* trigonal ReSSe (No. 164), 2D slab, 3-layer stack: LDA (remark: doubtful) E_vac − E_F 4.35 eV
* hexagonal HfMoS4 (No. 187), neutral Mo on the Hf site, simulation box of 24 atoms: PBE+D3(BJ) average outward displacement of the defect's nearest neighbors -0.091 Å, largest displacement magnitude among host-lattice atoms 0.094 Å
* CdI2-type tin diselenide, 2D slab, 4-layer stack: PBE+D3 reciprocal of the direction-averaged inverse hole effective mass 1.017 m0
* Ge (Ia-3), neutral Ge vacancy, 32-atom cell, from the pure elements: PBEsol formation energy 1.04 eV [experimental value: Ge (Fd-3m): vacancy formation energy 2.01 eV (from quenched-in thermal acceptors, quenching and annealing)]
* HfAgGe (I4/mmm), neutral Hf interstitial, 30-atom cell, from the pure elements: PBE+rVV10L (remark: doubtful: it includes the strain energy of another functional's geometry) formation energy 4.26 eV
* trigonal GeSi2 (No. 164), As on the Ge site, 1 out of 8: optB88-vdW (remark: doubtful: it includes the strain energy of another functional's geometry) ΔE_sub 0.71 eV
* marcasite FeTe2 (Pnnm): rSCAN (remark: doubtful: it includes the strain energy of another functional's geometry) heat of formation -0.07 eV per atom [experimental value: formation enthalpy -17.2 kcal/mol (298 K)]
* rock-salt gallium nitride: PBE volume 9.8 Å^3/atom [experimental value: GaN (P63mc): volume 11.52 Å³/atom (diffraction)]
* cubic ZnCd3Te4 (No. 215): LDA highest Γ-point phonon frequency of the simulation cell 173.2 1/cm, mixing enthalpy with respect to F-43m CdTe and F-43m ZnTe 6.361 meV per atom
* PdNiGe2 (Pmn21): PBE a-axis lattice constant 3.553 Å, length of lattice vector b 5.629 Å, cell parameter along the c axis 6.098 Å, theoretical density 8.452 g/cm³, avg. NN distance r_NN 2.440 Å, shortest nearest-neighbor distance 2.431 Å
* tetragonal MgZnO2 (No. 141), (001) surface, 10.6 Å thin film: PBEsol avg. NN distance r_NN 2.103 Å, film thickness (nucleus to nucleus) 8.622 Å, shortest nearest-neighbor distance 2.080 Å
* monoclinic SnPbSi4C5Ge (No. 8): LAK DOS within ~0.4 eV of E_F 0.033 states/eV per atom